tetragonal CaTi₄SiN₃ (space group P4/nmm, #129) by r²SCAN → mean atomic volume 13.6 Å3/atom
tetragonal Be₄PoTe₃ (space group I4̄2m, #121) by r2SCAN+rVV10 → mean atomic volume 23.0 Å3/atom
tetragonal MgF₂ by r²SCAN → mean atomic volume 10.8 Å3/atom; vs measured: volume 10.73 Å³/atom (diffraction)
rhombohedral Zn₃Ge₅Re₄O₆N₁₀ (space group R3m, #160) by PBEsol → mean atomic volume 10.4 Å3/atom